Calculated properties

In [I4/mmm] was studied in WC+SOC, where its DOS near EF (about ±0.2 eV) equals 0.433 states/eV per atom and its average Fermi velocity equals 14.87 10⁵ m/s.

A (100)-oriented surface of CaMn2Ge2 (calcium manganese germanide) [I4/mmm] (7.9 Å film) was studied in DFT (LDA), where its DOS near EF (about ±0.2 eV) equals 0.685 states/eV per atom, its electron spin polarization in an energy window around EF equals -22.72 % and its largest local magnetic moment (spin contribution) equals 3.302 Bohr magnetons.

A (001) film of AuGa (about 13 Å thick, with Zn for the outermost Ga) was studied in DFT-PBEsol, where its DOS near EF (about ±0.2 eV) equals 0.283 states/eV per atom.

Within DFT-PBE, intermetallic Ni3Fe [I4/mmm] is found to have a DOS near EF (about ±0.2 eV) of 1.017 states/eV per atom, an average Fermi velocity of 2.366 10⁵ m/s, an electron spin polarization in an energy window around EF of -68.50 % and a largest local magnetic moment (spin contribution) of 2.826 Bohr magnetons. As measured, Ni3Fe (Pm-3m) has an ordered moment of 2.75 μB (for Fe, neutron diffraction).

VGe2As [R3m] was studied in DFT (LDA), where its DOS near EF (about ±0.2 eV) equals 0.653 states/eV per atom and its average Fermi velocity equals 2.735 10⁵ m/s.

intermetallic BaMg2Pb2(100) [P4/nmm] (9.9 Å film) was studied in DFT-PBEsol, where its DOS near EF (about ±0.2 eV) equals 0.390 states/eV per atom.

Co2Al [P-3m1] was studied in DFT (LDA), where its DOS near EF (about ±0.2 eV) equals 1.078 states/eV per atom, its electron spin polarization in an energy window around EF equals -53.11 % and its largest local magnetic moment (spin contribution) equals 1.711 Bohr magnetons.

Within DFT-PBE, AlCu [R-3m] is found to have a DOS near EF (about ±0.2 eV) of 0.307 states/eV per atom and an average Fermi velocity of 9.592 10⁵ m/s.